Simulation summary

Compound; Space group; System; Theory; Remark; Result; expt.
titanite-type CaSi2O5; C2/c; -; MS1; -; V/N 10 Å^3/atom; volume = 10.00 Å³/atom (diffraction)
Mg2NCl; P6_3/mmc; -; optPBE-vdW; -; calculated lowest direct band-gap energy E_dir 2.582 eV; -
Y2ScInN4; P4/mmm; (001) in-plane biaxial strain of -1.5%; DFT (PBEsol); -; "strain energy per atom 7.610 meV per atom; average in-plane stress (tensile positive) -6.189 GPa"; -
TiPdPtTe3Se3; R3; -; hybrid DFT (HSE06); -; calculated bandgap 0.5 eV; -
NaCl-type InAs; -; uniaxially strained by -3% along [110]; HISS; -; min. optical phonon freq. at Γ (imag. as negative) 98.67 cm^-1; -
AuAlSe2O8; C2/m; -; rMS-RPBEl; -; enthalpy of formation -0.8 eV atom⁻¹; -
SrZnOTe; P6_3mc; -; DFT (PBEsol); -; V/N 23 Å^3/atom; -
cubic CaZrF6; Fm-3m; -; DD-RSH-CAM; -; calculated lowest direct band-gap energy E_dir 14.40 eV; -
ScInO3; R-3; -; DFT (PBEsol); doubtful: two programs disagree under PBEsol; birefringence Δn (ne − no) -0.064; -
MgZnO2; R3m; at 4 GPa; DFT (PBEsol); -; V/N 11 Å^3/atom; -
Ca4In; I4/m; -; hybrid DFT (HSE06); -; min. optical phonon freq. at Γ (imag. as negative) 88.83 cm^-1; -
V2Ni; Fmmm; (010) in-plane biaxial strain of -1%; DFT (r2SCAN); -; "maximum first-shell bond length around vanadium 2.820 Å; strain perpendicular to the (010) plane 1.156 %"; -
TaNbAsP; Pc; (010) in-plane biaxial strain of +1.5%; BLYP; -; "strain energy per atom 8.059 meV per atom; average in-plane stress (tensile positive) 4.813 GPa"; -
ZrVS4; P2/m; -; BEEF-vdW; doubtful: it relaxed to a cell whose proportions differ from the given one's by over 8%; enthalpy of formation -1.2 eV atom⁻¹; -
gamma-GeSe; -; -; HSE12; -; calculated lowest direct band-gap energy E_dir 0.521 eV; GeSe (orthorhombic layered, Pnma): smallest direct gap = 1.21 eV (300 K, photoreflectance)
Ga5NP3As; R3m; -; MACE-MPA-0 (machine-learned potential); -; V/N 19 Å^3/atom; -
W4PdSi5; P4/mmm; -; r2SCAN+SOC; -; V/N 14 Å^3/atom; -
Be2CuInS4; I-42m; -; DFT (PBEsol); without LO-TO splitting; highest-frequency Γ mode without LO–TO splitting 549 cm^-1; -
GeHgSe2; R3m; on the lattice of SnHgSe2; hybrid DFT (HSE06); -; calculated bandgap 0.7 eV; -
PbHg2ZnTe4; Pmm2; -; r2SCAN+rVV10+SOC; -; V/N 35 Å^3/atom; -
Ti6GaSi; P-6m2; -; DFT (PBEsol); -; bulk modulus B 135 GPa; -
NbAl; P6_3/mmc; -; DFT (r2SCAN); -; "crystallographic density Dx 5.767 g/cm^3; average nearest-neighbour interatomic distance 2.870 Å; a 2.932 Å; lattice parameter c 9.271 Å; ⟨d⟩ from the Nb site to its 12 NNs 2.901 Å"; -
SiP; P-3m1; -; r2SCAN+D3(BJ); -; "min. optical phonon freq. at Γ (imag. as negative) 115.4 cm^-1; isotropic average of the lattice thermal conductivity tensor at 300 K 80.87 W m⁻¹ K⁻¹; phonon thermal conductivity κph in the plane normal to c at 300 K 118.7 W m⁻¹ K⁻¹; κL along the c axis at 300 K 5.257 W m⁻¹ K⁻¹; Tr(κL)/3 at 300 K with zero isotopic mass variance 83.05 W m⁻¹ K⁻¹"; -
Sr3In2O5Se; P4/mmm; -; DFT (PBEsol); -; bulk modulus B 85 GPa; -